Calculated properties

1. TiCuAl2 [P4/mmm, tetragonal]: RPA on RPBE's orbitals, for r2SCAN's lowest face surface energy γ (RPA) 1.97 J/m²
2. SrMg4Sn2 [P42/mnm, tetragonal]: DFT-r2SCAN volume per atom 26.3 Å^3/atom
3. V5AlC2 [Immm], (001) surface: DFT-r2SCAN surface energy γ 2.35 J/m²
4. Ta5Mo (110) surface [P4/mmm, tetragonal]: DFT-r2SCAN surface energy γ 2.63 J/m²
5. CsSCN [Pnma, orthorhombic]: r2SCAN+rVV10 bulk elastic modulus 17 GPa; vs experimental value: bulk modulus 13.2 GPa (adiabatic)
6. ScPt2In2 [P-3m1]: DFT-r2SCAN rigidity modulus 51 GPa, E-modulus 135 GPa
7. InSbSe [Pnma, orthorhombic]: HSEsol net magnetization 0.00 μB per atom
8. Y8Sc7O20(AsO4) [P-1, triclinic], ISPIN = 1: r2SCAN0 E_f -3.71 eV per atom